{"formula": "L12 MgAg3", "xc": "r²SCAN", "volume [Å³/atom]": 17.5, "measured": "volume 17.34 Å³/atom (diffraction)"}
{"formula": "Mn", "sg": "Fm-3m", "xc": "PBE+SOC", "volume [Å³/atom]": 10.8, "measured": "Mn (I-43m): volume 12.20 Å³/atom (diffraction)"}
{"formula": "CaCO3", "sg": "Pnma, orthorhombic", "case": "+2.4% biaxial strain in the (001) plane", "xc": "SevenNet-0+D3(BJ) (machine-learned potential)", "volume [Å³/atom]": 12.6, "measured": "unstrained CaCO3 (Pnma): volume 11.35 Å³/atom (diffraction)"}
{"formula": "In3Ga4P7", "sg": "R3m, rhombohedral", "xc": "GGA-PBEsol", "volume [Å³/atom]": 22.3}